{"compound": "Ti6Al2O", "space_group": "P-3m1", "method": "MACE-MPA-0 (machine-learned potential)", "formation energy from the elements [eV per atom]": -0.89}
{"compound": "rhombohedral W2Nb5", "space_group": "R-3m", "method": "hybrid DFT (HSE06)", "calculated energy band gap [eV]": 0.00}
{"compound": "orthorhombic Al3NP2", "space_group": "Imm2", "method": "DFT (PBEsol)", "formation energy from the elements [eV per atom]": -0.73}
{"compound": "orthorhombic InAl2GaP3As", "space_group": "Amm2", "method": "hybrid DFT (HSE06)", "maximum zone-centre phonon frequency ω_max of the modelled cell [cm^-1]": 434.4, "ΔE_mix vs. Amm2 InGa3P3As and Amm2 InAl3P3As [meV atom⁻¹]": -1.989}
{"compound": "chalcopyrite AuInS2", "method": "SCAN", "remark": "doubtful: it includes the strain energy of another functional's geometry", "formation energy from the elements [eV per atom]": -0.37}
{"compound": "tetragonal Zr5Pt3", "space_group": "P-4m2", "method": "DFT (r2SCAN)", "softest optical mode frequency at q = 0 (negative if unstable) [cm^-1]": 72.32}
{"compound": "tetragonal Mo2CuAl", "space_group": "P4/mmm", "system": "lattice parameters set to Ti2CuAl values", "method": "hybrid DFT (HSE06)", "softest optical mode frequency at q = 0 (negative if unstable) [cm^-1]": 121.1}
{"compound": "tetragonal CsRbLi2Te2", "space_group": "P4mm", "method": "AM05", "atomic volume [Å3/atom]": 33.9}
{"compound": "tetragonal Mg2SnGeP4", "space_group": "I-4", "method": "rMS-RPBEl", "hole effective mass (harmonic mean over directions) [m0]": 0.338, "ΔE_mix vs. I-42d MgGeP2 and I-42d MgSnP2 [meV atom⁻¹]": 5.163}
{"compound": "trigonal MgBeZn4Te6", "space_group": "P3m1", "method": "PET-OMat-S (machine-learned potential)", "bulk modulus [GPa]": 43}
{"compound": "hexagonal BaBi", "space_group": "P-6m2", "method": "MVS", "hole effective mass (harmonic mean over directions) [m0]": 0.630}
{"compound": "orthorhombic Pd2GeSb", "space_group": "Pmc21", "system": "lattice parameters set to Rh2GeSb values", "method": "HISS+SOC", "near-Fermi-level density of states (DOS, window half-width ≈ 0.2 eV) [states/eV per atom]": 0.334}
{"compound": "cubic Mg6Al2N", "space_group": "Fm-3m", "system": "lattice parameters set to Mg6In2N values", "method": "DFT (PBEsol)", "remark": "without LO-TO splitting", "top zone-centre optical mode [cm^-1]": 428}
{"compound": "trigonal Rb2AlF6", "space_group": "P-3m1", "method": "SevenNet-l3i5 (machine-learned potential)", "second-order elastic constant C44 [GPa]": 7.85, "polycrystalline Poisson's ratio ν (Hill average)": 0.312, "isotropic aggregate V_P [km/s]": 3.302, "v_t (polycrystal) [km/s]": 1.725, "Debye temperature derived from elastic moduli [K]": 224.9}
{"compound": "orthorhombic Ga4AlN3As2", "space_group": "Imm2", "method": "DFT (r2SCAN)", "formation energy from the elements [eV per atom]": -0.49}
{"compound": "cubic BaFeO3", "space_group": "Pm-3m", "method": "DFT (r2SCAN)", "remark": "without LO-TO splitting", "top zone-centre optical mode [cm^-1]": 448}
{"compound": "tetragonal YLuAl2", "space_group": "P4/mmm", "method": "PET-OMat-S (machine-learned potential)", "maximum zone-centre phonon frequency ω_max of the modelled cell [cm^-1]": 285.4, "ΔE_mix vs. Pm-3m YAl and Pm-3m LuAl [meV atom⁻¹]": 2.935}
{"compound": "orthorhombic TiNb2Al9", "space_group": "Fmmm", "system": "pressurized to 5 GPa", "method": "DFT (r2SCAN)", "unit cell dimension a [Å]": 5.354, "lattice constant b [Å]": 8.476, "c [Å]": 16.05, "mass density [g cm⁻³]": 4.344, "mean nearest-neighbour (NN) spacing [Å]": 2.666, "shortest bond length from Ti to its first coordination sphere [Å]": 2.651}
{"compound": "PtNiSe4", "space_group": "P2/m", "system": "on the lattice of PtNiS4", "method": "rVV10", "softest optical mode frequency at q = 0 (negative if unstable) [cm^-1]": 105.5}
{"compound": "tetragonal Rb2AuH5", "space_group": "I4mm", "system": "(001)-plane biaxial strain: +1.2%", "method": "PET-MAD-S 1.6+D3(BJ) (machine-learned potential)", "remark": "without LO-TO splitting", "top zone-centre optical mode [cm^-1]": 2142}
{"compound": "monoclinic Ru2PtAl3", "space_group": "P2/m", "method": "SCAN", "calculated energy band gap [eV]": 0.00}
{"compound": "hexagonal TiPtSi", "space_group": "P63mc", "system": "lattice parameters set to TiCoSi values", "method": "HSEsol", "near-Fermi-level density of states (DOS, window half-width ≈ 0.2 eV) [states/eV per atom]": 0.259}
{"compound": "monoclinic AlNbO4", "space_group": "C2/c", "experimental value": "AlNbO4 (C2/m): thermal conductivity 2 W/(m K) (polycrystal, 90.6% dense, 298 K, laser flash with DSC heat capacity)", "method": "DFT (PBEsol)", "softest optical mode frequency at q = 0 (negative if unstable) [cm^-1]": 167.4, "mean phonon thermal conductivity κ_ph at a temperature of 300 K [W/m·K]": 6.696, "Tr(κ_L)/3 at 300 K with zero isotopic mass variance [W/m·K]": 6.698, "mean electronic dielectric constant ε_∞": 5.671, "polarization-averaged long-wavelength refractive index": 2.381}
{"compound": "tetragonal BaCuSn3", "space_group": "I4mm", "system": "+1% biaxial strain parallel to (100), zero out-of-plane strain", "method": "DFT (r2SCAN)", "mean nearest-neighbour (NN) spacing [Å]": 2.884, "shortest bond length from Ba to its first coordination sphere [Å]": 3.654, "maximum distance from Ba to its first-shell neighbors [Å]": 3.903}
{"compound": "orthorhombic Nb2Pd2LiAg", "space_group": "Amm2", "method": "DFT (r2SCAN)", "remark": "without LO-TO splitting", "top zone-centre optical mode [cm^-1]": 429}
{"compound": "InGaGe2O7", "space_group": "Imma", "method": "rev-vdW-DF2", "remark": "doubtful: it includes the strain energy of another functional's geometry", "formation energy from the elements [eV per atom]": -1.72}
{"compound": "tetragonal Ga3AlAs4", "space_group": "P-4m2", "experimental value": "Ga0.75Al0.25As (alloy, F-43m): band gap 1.81 eV (film, 300 K, direct, reflectivity)", "method": "N12", "calculated energy band gap [eV]": 0.84}
{"compound": "tetragonal HfTi2Li3", "space_group": "P4/mmm", "method": "optB88-vdW", "net spin moment [μB/atom]": 0.24}
{"compound": "cubic Fr2LuAgI6", "space_group": "Fm-3m", "method": "DFT (PBEsol)", "bulk modulus [GPa]": 23}
{"compound": "Cd4ZnS4Se", "space_group": "R3m", "system": "+1.2% biaxial strain in the (0001) plane", "method": "PBEsol+U", "calculated lowest direct band-gap energy E_dir [eV]": 0.991}
{"compound": "MnFeB2", "space_group": "Imm2", "method": "DFT-LDA", "atomic volume [Å3/atom]": 8.1}
{"compound": "orthorhombic InAlBAs3", "space_group": "Pmn21", "method": "PET-OMAD-S (machine-learned potential)", "remark": "without LO-TO splitting", "top zone-centre optical mode [cm^-1]": 586}